DFT results

| Formula | Space group | Functional | V/N [Å³ per atom] | observed |
|---|---|---|---|---|
| cubic perovskite sodium tantalate | - | r²SCAN | 12.3 | volume = 12.15 Å³/atom (diffraction) |
| tetragonal Sr$_2$RhCdN | P4/mmm, tetragonal | r²SCAN | 22.9 | - |